Computed values

Crystal & Space group & Case & Functional & Remark & Result & experiment \\
\hline
AlB$_{7}$N$_{8}$ & Imm2 & at 3 GPa & DFT-LDA & - & theoretical smallest direct gap 2.634 eV & - \\
Hg$_{2}$SnSe$_{4}$ & I$\bar{4}$ & - & DFT-LDA & doubtful: the gap is so narrow that the bands may be crossed or inverted & theoretical band gap 0.0 eV & - \\
zinc blende ZnS & F$\bar{4}$3m & - & GGA-PBEsol & - & volume 19 Å³/atom & volume 19.84 Å³/atom (diffraction) \\
BaSi$_{2}$ & P6/mmm & - & GGA-PBEsol & - & lattice constant a 4.105 Å; lattice constant c 5.003 Å; density 4.400 g/cm³; mean distance to the nearest neighbour 2.729 Å & a = 4.39, c = 4.83 Å (diffraction); BaSi2 (orthorhombic BaSi2 type, Pnma): density 3.68 g/cm³ \\